First-principles data

* WAs [Cmcm, No. 63], -1.5% isotropic strain within the (001) plane: PET-OMAD-S (machine-learned potential) average volume per atom 15.4 Å^3/atom
* Bi2Lu2Cs2S [I4/mmm, No. 139]: PET-MAD-S 1.6 (machine-learned potential) average volume per atom 38.3 Å^3/atom
* Mg2GeSiP4 [I-4, No. 82]: PET-OMat-S (machine-learned potential) average volume per atom 21.9 Å^3/atom
* CdClI [P2/m, No. 10]: rev-vdW-DF2 average volume per atom 30.5 Å^3/atom
* PdNi2Co3FeMn [P-1, No. 2]: r2SCAN meta-GGA average volume per atom 11.9 Å^3/atom
* In2Ga2PAs3 [Cmm2]: DFT (PBEsol) average volume per atom 24.6 Å^3/atom
* FeCo2Ni9 [P4/mmm], at 2 GPa: SevenNet-0 (machine-learned potential) average volume per atom 10.8 Å^3/atom
* Os2Sc [Fd-3m, No. 227]: vdW-DF-cx average volume per atom 16.4 Å^3/atom
* Co3Mn5B8 [Cm, No. 8]: r2SCAN meta-GGA average volume per atom 8.1 Å^3/atom
* MoMgF6 [P63/mmc, No. 194]: r2SCAN meta-GGA average volume per atom 13.5 Å^3/atom
* Co2CuAl4 [I4/mmm]: r2SCAN+rVV10 average volume per atom 13.2 Å^3/atom
* AlCsCl2Br2 [R3m, No. 160]: DFT (PBEsol) average volume per atom 29.7 Å^3/atom
* ReW3S8 [P-6m2, No. 187]: rev-vdW-DF2 average volume per atom 17.9 Å^3/atom
* germanium carbide (GeC) [P63/mmc, No. 194], under uniaxial strain of -3.6% in the [0001] direction: GFN1-xTB (tight binding) (remark: doubtful: it relaxed to a cell whose proportions differ from the given one's by over 8%) average volume per atom 18.5 Å^3/atom
* SnB2ZrO6 [R-3, No. 148]: DFT (PBEsol) average volume per atom 12.0 Å^3/atom
* Ni7Co2Mn3 [Pmmm, No. 47], at 12 gigapascals: MACE-MPA-0 (machine-learned potential) average volume per atom 10.8 Å^3/atom
* barium dititanate (BaTi2O5) [Pnma, No. 62], +0.75% isotropic strain within the (100) plane: MACE-MPA-0 (machine-learned potential) average volume per atom 14.3 Å^3/atom; vs expt.: unstrained BaTi2O5 (C2): volume = 12.70 Å³/atom (293 K, diffraction)
* C2H5O3Re [P21/c], at 6 GPa: r2SCAN+D3(BJ) average volume per atom 8.4 Å^3/atom; vs expt.: C2H5O3Re (P21/c) at ambient pressure: volume = 11.16 Å³/atom (150 K, diffraction)
* CsMg4SbAs2 [P4/mmm], -1% biaxial strain in the (100) plane: PET-OMat-S (machine-learned potential) average volume per atom 29.1 Å^3/atom
* RuZr2Ge2 [P4/mbm, No. 127], under uniaxial strain of -1% in the [110] direction: HSE06 hybrid DFT average volume per atom 17.2 Å^3/atom
* Al2Li5Ca2 [P4/mmm, No. 123]: DFT (PBEsol) average volume per atom 22.8 Å^3/atom
* calcium selenite (CaSeO3) [P21/c, No. 14]: DFT (PBEsol) average volume per atom 14.0 Å^3/atom
* BiLi5O5 [C2/m, No. 12]: DFT (PBEsol) average volume per atom 10.6 Å^3/atom; vs expt.: BiLi5O5 (Cm): volume = 10.52 Å³/atom (diffraction)
* Al3Cu8 [C2/m, No. 12]: r2SCAN meta-GGA average volume per atom 12.1 Å^3/atom
* beta-molybdenum disilicide [P6222, No. 180], under uniaxial strain of -1.5% in the [11-20] direction: DFT (PBEsol) average volume per atom 13.1 Å^3/atom; vs expt.: unstrained MoSi2 (I4/mmm): volume = 13.42 Å³/atom (diffraction)
* Pt9Zr2Mg [P4/mmm, No. 123], +2% isotropic strain within the (110) plane: HSE06 hybrid DFT average volume per atom 16.2 Å^3/atom
* VPbO3 [P4/mmm, No. 123]: r2SCAN meta-GGA average volume per atom 11.5 Å^3/atom; vs expt.: VPbO3 (P4mm): volume = 13.53 Å³/atom (300 K, diffraction)
* Mo2PrSi2C [P4/mmm, No. 123], -1.5% isotropic strain within the (001) plane: r2SCAN meta-GGA average volume per atom 15.9 Å^3/atom; vs expt.: unstrained Mo2PrSi2C (P4/mmm): volume = 16.01 Å³/atom (295 K, diffraction)
* Be2KF5 [C2, No. 5], under uniaxial strain of -1% in the [001] direction: PET-OMAD-S+D3(BJ) (machine-learned potential) average volume per atom 12.6 Å^3/atom
* zinc(II) selenide (ZnSe) [P42/mnm, No. 136], -1.5% isotropic strain within the (100) plane: Stillinger-Weber (force field) average volume per atom 24.9 Å^3/atom; vs expt.: unstrained ZnSe (F-43m): volume = 22.76 Å³/atom (diffraction)
* Sc2PbSb [Cmcm]: MACE-MPA-0 (machine-learned potential) average volume per atom 25.6 Å^3/atom
* wurtzite InN [P63mc], +1.5% biaxial strain in the (0001) plane: r2SCAN meta-GGA average volume per atom 15.9 Å^3/atom; vs expt.: unstrained InN (P63mc): volume = 15.39 Å³/atom (diffraction)